Crystal	Space group	Theory	Mean atomic volume [Å3/atom]	experiment
Ra2PbF6	Immm	r2SCAN meta-GGA	20	-
CaMgNiGe2	I-4m2	r2SCAN meta-GGA	18	-
Ag2ScZn	#216	r2SCAN meta-GGA	17	-
Ba2NpO4	#139	r2SCAN meta-GGA	19	-
NiSi2Y2	#12	r2SCAN meta-GGA	19	-
AgAuF6H	#1	r2SCAN meta-GGA	14	-
CoGa4Ir3	#139	r2SCAN meta-GGA	13	-
Cl5CoKMn	#15	r2SCAN+U+rVV10	25	-
TlRuH2Cl8	P-1	r2SCAN+rVV10	23	-
Ca2Cl8MnNa	#10	r2SCAN+U+rVV10	25	-
selenium(IV) oxide	#92	r2SCAN meta-GGA	15	SeO2 (P42/mbc): volume = 14.65 Å³/atom (173 K, diffraction)
AgBa2Si3Zn4	#115	r2SCAN meta-GGA	21	-
YAlO2S	P4mm	r2SCAN meta-GGA	15	-
Cu2Mn3Ti(PO4)6	P1	r2SCAN+U	12	-
Al4LaPd6	#187	r2SCAN meta-GGA	17	-
Cu2Mg2Sr	#139	r2SCAN meta-GGA	22	-